Calculated properties

the study of a defect (r2SCAN, against HSE06's band edges) gives a Cu_Ca center in calcium tantalum oxide CaTa₄O₁₁ [P6₃22] a defect formation enthalpy at mid-gap EF under the growth conditions most favourable to the defect of 0.95 eV. r2SCAN+rVV10 predicts that BaZrTeO₆ [P312] has a B0 of 92 GPa. r2SCAN predicts that the strontium ruthenium oxide SrRuO₄ [I4₁/a] has a B0 of 73 GPa. r2SCAN predicts that a V_Zn (q = 0) center in TiPtZn₂ intermetallic [Cmcm] has a total magnetic moment difference (cell with one vacancy minus perfect cell) of 0.00 Bohr magnetons. Experimentally, Zr5Ga3 (phase not stated) has a band gap of 0 eV (a metal, no gap). r2SCAN gives Zr₅Ga₃ intermetallic [I4/mcm] a theoretical energy gap of 0.0 eV. r2SCAN gives a Neᵢ center in Co₉Ge₄B₂ [I4̄2m] (remark: with the framework broken) a binding energy Eb of one inserted Ne atom of -5.20 eV. HSE06 gives BiMoO4 [P2/c] a theoretical min. direct gap of 1.61 eV. When NdSb (Fm-3m) is measured, the saturation moment per atom is 1.405 μB (single crystal, in a saturating field, 1.8 K, high-field magnetization). r2SCAN+rVV10 gives neodymium antimonide [Fm3̄m] (remark: 4f moments left out) a net spin moment of 0.0 μB/atom.